Simulation summary

We ran HSE06 on orthorhombic lanthanum scandate (Pnma, orthorhombic) and found that its calculated least direct gap is 5.86 eV. When it is measured, the band gap is 6.0 eV (onset of optical conductivity).

When Gd5C2Cl9 (P21/c) is calculated with r²SCAN, the bulk modulus is 17 GPa.

When rhombohedral GeSc2Se (R-3m, rhombohedral) is calculated with r2SCAN+rVV10, the calculated band gap is 0.00 eV.

We ran HSE06 on cobalt blue (CoAl2O4) and found that its net magnetic moment is 0.00 μB/atom.

We ran r²SCAN on SrZrP2 (R-3m) and found that its net magnetic moment is 0.00 μB/atom.

When monoclinic FeMo6N2Ni3 (P2_1, monoclinic) is calculated with Meep, on r2SCAN, the contrast of the mask's dense lines is 93.0 % and the mask's difference in best focus between two pitches is 9.3 nm.

When tetragonal AsKMg (P4/nmm, tetragonal) is calculated with HSE06 with spin-orbit coupling, the excess of the least direct gap over the band gap by HSE06 with spin-orbit coupling is 0.04 eV and the narrowing of HSE06's band gap by spin-orbit coupling is 0.09 eV.

When AgAl3As2Se2 (P-4m2) is calculated with PBEsol, with HSE06's band energies, the acoustic phonons' share of the electrons' resistance, to the nearest 5% is 0.00 %, the momentum relaxation time of electrons is 95 fs, the electron mobility from full matrix elements, along the best axis is 940 cm²/(V s), the size of the Seebeck coefficient with 10¹⁸ electrons per cm³, by that model is 230 μV/K, the electrons' density-of-states mass on HSE06's bands is 0.17 mₑ and the acoustic phonons' share of the holes' resistance, to the nearest 5% is 5 %.

When triclinic CsF10O6Re3 (P-1, triclinic) is calculated with r²SCAN, the density is 4.83 g/cm³, the energy above competing phases is -13 meV/atom and the cohesive energy is 4.75 eV/atom.

When tetragonal Fe7O12Zn2 (I4_1/amd, tetragonal) is calculated with r2SCAN+U, the calculated Kane energy of the transition across the least direct gap is 0.07 eV, the calculated height of the onset of absorption above the band gap is 2.01 eV, the birefringence at 589 nm is 0.001 and the refractive index at 589 nm is 2.50.

When the (101) surface of orthorhombic PdSbZr (Pnma, orthorhombic) is calculated with GGA-PBEsol, the surface energy is 1.36 J/m2.

We ran r2SCAN+rVV10 on the (11-23) surface of rhombohedral CdSSe4Zn4 (R3m, rhombohedral) and found that its surface energy is 0.67 J/m2.